DFT results

We ran GW (G₀W₀@HSE06) on K2GaH5 in P4/mmm (same cell size and shape as K2AlH5) and found that its calculated direct gap Eg,dir is 3.983 eV.
When V5MoSi2 in P-4m2 is calculated with OFR2 (remark: doubtful: it includes the strain energy of another functional's geometry), the formation enthalpy is -0.5 eV atom⁻¹.
We ran PBEsol on magnetite (Fe3O4) in Fd-3m (uniaxially strained by -1.5% along [001]) (remark: doubtful) and found that its lowest q = 0 optical phonon frequency ν_opt (minus sign if imaginary) is 171.9 cm⁻¹.
We ran r²SCAN+SOC on CrAs2 in C2/m and found that its electronic density of states near the Fermi level (within about 0.2 eV) is 0.373 states/eV per atom.
When BaLaAu2Zn2 in P-3m1 is calculated with PET-OMAD-S (machine-learned potential), the lowest q = 0 optical phonon frequency ν_opt (minus sign if imaginary) is 53.31 cm⁻¹.
We ran r2SCAN on TiCu3 in I4/mmm (same cell size and shape as TiAl3) and found that its lowest q = 0 optical phonon frequency ν_opt (minus sign if imaginary) is 57.42 cm⁻¹.
We ran MACE-MPA-0 (machine-learned potential) on PtNi in R-3m and found that its atomic volume is 14 Å³ per atom.
We ran r2SCAN on half-Heusler HfPtGe and found that its electron effective mass m* is 0.99 mₑ.
When ScAuIn5 in P4/mmm is calculated with r²SCAN+D3(BJ)-ATM, the formation enthalpy is -0.3 eV atom⁻¹.
We ran HSE06 on Ti2TaCu3 in P2/m and found that its electronic density of states near the Fermi level (within about 0.2 eV) is 0.571 states/eV per atom.
When NbIr in P21/m is calculated with LDA, the electronic density of states near the Fermi level (within about 0.2 eV) is 0.698 states/eV per atom and the Fermi velocity averaged over the Fermi surface is 4.704 10⁵ m/s.
When hexagonal NiS is calculated with PBEsol (remark: without LO-TO splitting), the top zone-centre optical mode is 290 cm⁻¹. Experimentally, NiS (R3m) has a highest zone-centre phonon of 370 cm⁻¹ (Raman).
We ran r²SCAN+D3(BJ) on 1T-PdSe2 (external pressure of 4 GPa) and found that its relative volume change is -5.201 %.
We ran r2SCAN on BaBiO2I in I4mm (+4.5% [100]/[001] shear strain) and found that its energy difference ΔE with respect to the unstrained lattice is 2.143 meV per atom and its shearing stress (τ) is 0.615 GPa.
We ran PBEsol on In3P2As in Imm2 and found that its bulk modulus K is 63 GPa.
When CaMg2N2 in P-3m1 (-0.75% uniaxial strain along [0001]) is calculated with HSE06, the calculated direct gap Eg,dir is 3.309 eV. Experimentally, unstrained CaMg2N2 (trigonal P-3m1) has a band gap of 3.2 eV (powder, 300 K, diffuse reflectance).
When CuAgB2O4 in C2 is calculated with LDA (remark: doubtful: it includes the strain energy of another functional's geometry), the enthalpy of mixing ΔH_mix from the C2/c end members AgBO2 and CuBO2 is 27.10 meV per atom.
When Hf2ZrRh in P4/mmm (uniaxially strained by -1.6% along [110]) is calculated with optB88-vdW, the calculated E_gap is 0.0 eV.
When PtB in P4/nmm is calculated with PBEsol, the atomic volume is 11 Å³ per atom. Measurements on PtB (P63/mmc) find a volume of 9.91 Å³/atom (diffraction).
We ran PET-OMAD-S (machine-learned potential) on Ti3NbC2N2 in P4mm and found that its atomic volume is 10 Å³ per atom.
We ran LDA on Na2PtI6 in R-3 (+3% uniaxial strain along [11-20], other dimensions held) and found that its calculated direct gap Eg,dir is 1.229 eV.
We ran vdW-DF2 on Zr3Ti3CuSe2 in P-62m and found that its formation enthalpy is -0.5 eV atom⁻¹.
When HfZrN2Se in C2/m is calculated with PET-OMat-S (machine-learned potential), the transverse sound velocity vt of the polycrystalline aggregate is 3.166 km/s and the Debye temperature (elastic) is 422.3 K.
When Ge3SSe2 in C2/c is calculated with CAM-B3LYP, the atomic volume is 24 Å³ per atom.
When ceria (CeO2) in Fm-3m ((110) biaxial strain, ε = -4.5%) is calculated with PBEsol, the static k value is 25. In the lab, unstrained CeO2 (Fm-3m) shows a static permittivity of 26 (bulk).
We ran r2SCAN on RbAuS2O8 in P-1 (remark: doubtful: two programs disagree under PBEsol) and found that its b-axis length is 5.042 Å. Experiment gives RbAuS2O8 (P-1) a = 4.236, b = 4.975, c = 8.89 Å (single crystal, single-crystal diffraction, on the paper's own axes).
When InBiS3 in C2/m is calculated with r²SCAN+D3(BJ) (remark: without LO-TO splitting), the top zone-centre optical mode is 312 cm⁻¹.
When Co2SbAsTe2 in P21 is calculated with PET-MAD-S 1.6 (machine-learned potential), the isotropic shear modulus μ (Hill approximation) is 77.60 GPa, the VRH Young's modulus is 186.6 GPa, the Poisson's ratio (Voigt–Reuss–Hill average) is 0.202, the vL (polycrystal) is 5.032 km/s, the transverse sound velocity vt of the polycrystalline aggregate is 3.074 km/s and the Debye temperature (elastic) is 377.4 K.
We ran PBEsol+D4 on SrSbBiO6 in P312 and found that its atomic volume is 15 Å³ per atom.
When Ba2VO4 in I4/mmm ((100) biaxial strain, ε = +3%) is calculated with PBEsol, the net spin moment is 0.1 μB per atom.
We ran HSE06 on BaZnSiGe2 in I4mm (remark: doubtful: it includes the strain energy of another functional's geometry) and found that its formation enthalpy is -0.3 eV atom⁻¹.
We ran EAM (force field) on Ta2NiAl3 in R-3m (remark: doubtful: it relaxed to a cell whose proportions differ from the given one's by over 8%) and found that its isotropic shear modulus μ (Hill approximation) is 36.17 GPa, its VRH Young's modulus is 98.85 GPa, its C11 is 167.7 GPa, its C12 is 96.98 GPa, its C13 is 97.31 GPa and its C33 is 194.0 GPa.